Within DFT-r2SCAN, Li3MoSe3F3 [R3] is found to have a volume of 17 Å³/atom.

Within DFT-PBEsol, tetragonal AgHg2BSe4 [I-4, tetragonal] ((001) biaxial strain, ε = +1.6%) is found to have a volume of 24 Å³/atom.

Within PBEsol+D3(BJ), Au2Al2Se3S [Pm] (remark: doubtful: it relaxed to a cell whose proportions differ from the given one's by over 8%) is found to have a volume of 22 Å³/atom.

orthorhombic TeSe2 [Cmmm, orthorhombic] was studied in rev-vdW-DF2, where its volume equals 30 Å³/atom.

Within vdW-DF-cx, tetragonal HfTe4 [P4/mcc, tetragonal] is found to have a volume of 31 Å³/atom.

orthorhombic BaSr3ZnCd [Amm2, orthorhombic] was studied in PET-MAD-S 1.6 (machine-learned potential), where its volume equals 41 Å³/atom.

As measured, Nb5Ni (Fd-3m) at ambient pressure has a volume of 16.44 Å³/atom (diffraction). Within r2SCAN+rVV10, orthorhombic Nb5Ni [Cmmm, orthorhombic] (under 20 GPa pressure) is found to have a volume of 15 Å³/atom.

triclinic GaB4As3PSb [P1, triclinic] (-0.8% strain applied along the [100] axis) was studied in SevenNet-l3i5 (machine-learned potential), where its volume equals 16 Å³/atom.

Within DFT-PBEsol, trigonal Na2LiIrBr6 [P-3m1, trigonal] is found to have a volume of 29 Å³/atom.

Within DFT (LDA), PdAuIn2 [Fm-3m] is found to have a volume of 18 Å³/atom.

YZr2N3 [I4/mmm] was studied in MS-B86bl, where its volume equals 13 Å³/atom.

monoclinic KRbLaYTe3S [Pm, monoclinic] was studied in DFT-r2SCAN, where its volume equals 36 Å³/atom.